DFT results

SevenNet-l3i5 (machine-learned potential) gives the potassium yttrium indium iodide KYIn2I6 (No. 146) (remark: without LO-TO splitting) a top zone-centre optical mode of 135 cm⁻¹. DFT (PBEsol) predicts that the scandium tantalum oxide ScTaO4 (No. 65) (+1% [010] uniaxial strain) (remark: without LO-TO splitting) has a top zone-centre optical mode of 809 cm⁻¹. MACE-MPA-0 (machine-learned potential) predicts that Ag2SiSe2S (No. 36) (remark: without LO-TO splitting) has a top zone-centre optical mode of 421 cm⁻¹. PET-OMat-S (machine-learned potential) predicts that the titanium cobalt palladium germanide Ti3CoPd2Ge3 (No. 38) (remark: without LO-TO splitting) has a top zone-centre optical mode of 277 cm⁻¹. MACE-MPA-0 (machine-learned potential) gives YNbS4 (C2/c) (remark: without LO-TO splitting) a top zone-centre optical mode of 366 cm⁻¹. PET-OMAD-S (machine-learned potential) predicts that Mo3Cu (Pm-3n) (remark: without LO-TO splitting) has a top zone-centre optical mode of 251 cm⁻¹. PET-OMat-S (machine-learned potential) gives the zirconium tantalum antimonide Zr2TaSb (No. 123) (remark: without LO-TO splitting) a top zone-centre optical mode of 194 cm⁻¹. EAM (force field) gives intermetallic W2CoPt4Cu (No. 123) (remark: without LO-TO splitting) a top zone-centre optical mode of 213 cm⁻¹. MACE-MPA-0 (machine-learned potential) predicts that SrCaLa2CoTe2O12 (No. 146) (remark: without LO-TO splitting) has a top zone-centre optical mode of 667 cm⁻¹. DFT (PBEsol) gives Ag3Mn3VSe8 (R-3m) (remark: without LO-TO splitting) a top zone-centre optical mode of 243 cm⁻¹. SevenNet-l3i5 (machine-learned potential) predicts that ZrNb3CrN5 (Imm2) (remark: without LO-TO splitting) has a top zone-centre optical mode of 563 cm⁻¹. r2SCAN meta-GGA gives SiGe (P-3m1) (remark: without LO-TO splitting) a top zone-centre optical mode of 482 cm⁻¹. Experimentally, Si0.5Ge0.5 (diamond-type random alloy, Fd-3m) has a highest zone-centre phonon of 490 cm⁻¹ (film, 300 K, Raman scattering). AM05 gives the indium aluminum arsenide In2AlAs3 (No. 44) (remark: without LO-TO splitting) a top zone-centre optical mode of 343 cm⁻¹. PET-OMat-S (machine-learned potential) gives the calcium iron silver silicide CaFeAgSi2 (No. 119) (remark: not the ground state; without LO-TO splitting) a top zone-centre optical mode of 360 cm⁻¹. r2SCAN meta-GGA predicts that the iridium aluminum fluoride IrAlF6 (No. 148) (remark: without LO-TO splitting) has a top zone-centre optical mode of 675 cm⁻¹. PET-OMat-S (machine-learned potential) predicts that BiVO3 (R3c) (remark: without LO-TO splitting) has a top zone-centre optical mode of 637 cm⁻¹. DFT (PBEsol) predicts that Mo5Ni2 (C2/m) (remark: without LO-TO splitting) has a top zone-centre optical mode of 261 cm⁻¹. PET-OMat-S (machine-learned potential) predicts that PAsTe3 (No. 11) (remark: without LO-TO splitting) has a top zone-centre optical mode of 269 cm⁻¹. PET-OMAD-S (machine-learned potential) gives intermetallic TiPt2Al (No. 225) (remark: without LO-TO splitting) a top zone-centre optical mode of 271 cm⁻¹. PET-OMat-S (machine-learned potential) gives VNi (P4/nmm) (remark: without LO-TO splitting) a top zone-centre optical mode of 315 cm⁻¹. PET-OMat-S (machine-learned potential) gives LaRh2Ga2 (P4/nmm) (remark: without LO-TO splitting) a top zone-centre optical mode of 232 cm⁻¹. PET-OMAD-S (machine-learned potential) predicts that CdSnSTe (No. 11) (remark: without LO-TO splitting) has a top zone-centre optical mode of 191 cm⁻¹. r2SCAN meta-GGA predicts that LuZnGe (P63/mmc) (remark: doubtful: it relaxed to a cell whose proportions differ from the given one's by over 8%; without LO-TO splitting) has a top zone-centre optical mode of 286 cm⁻¹. PET-MAD-S 1.6 (machine-learned potential) gives Li6Pb4TaNbN8 (C2) (remark: without LO-TO splitting) a top zone-centre optical mode of 837 cm⁻¹.